Q: What does PBEsol+D3(BJ) give for Zn6STe5 (P3m1)?
A: The calculated band gap is 0.50 eV.

Q: What does r²SCAN give for Ru6Nb2Ta3Ti (P4mm)?
A: The near-Fermi-level density of states (DOS, window half-width ≈ 0.4 eV) is 0.762 states/eV per atom, the arithmetic mean of the Voigt and Reuss shear moduli is 90.05 GPa, the VRH Young's modulus is 240.6 GPa, the elastic tensor component C11 is 407.3 GPa, the elastic tensor component C12 is 142.2 GPa and the elastic tensor component C13 is 187.9 GPa.

Q: What does SCAN give for RhRbCs2O6 (Fm-3m) (+2% (001) biaxial strain) (remark: doubtful: the average over energy may be far from the value at the Fermi level itself, and can even change the other way)?
A: The near-Fermi-level density of states (DOS, window half-width ≈ 0.2 eV) is 1.389 states/eV per atom.

Q: What does GGA-PBEsol give for GaCu2AuS4 (I-42m) (+2% biaxial (001) strain at constant perpendicular cell length)?
A: The near-Fermi-level density of states (DOS, window half-width ≈ 0.2 eV) is 0.660 states/eV per atom, the total energy per atom referenced to zero strain is 8.175 meV/atom and the mean biaxial stress (tension positive) is 3.418 GPa.

Task: estimate the r²SCAN result for Cu3SbSe4 (I-42m) (-2.25% biaxial strain in the (110) plane).
Answer: volume per atom 22.1 Å³ per atom
In the lab, unstrained Cu3SbSe4 (I-42m) shows a volume of 22.59 Å³/atom (diffraction).

Task: estimate the rMS-RPBEl result for AgAuBr6 (P312).
Answer: volume per atom 30.5 Å³ per atom

Q: What does GGA-PBEsol give for ZnCrTi2 (P4/mmm)?
A: The lowest zone-center optical phonon frequency (negative if imaginary) is 164.0 1/cm.

Task: estimate the AM05 result for vacancy-ordered double perovskite Cs2TeBr6 (uniaxial strain ε = -0.75% along [001]).
Answer: calculated band gap 2.19 eV
In the lab, unstrained Cs2TeBr6 (Fm-3m) shows an optical gap of 2.2 eV (optical).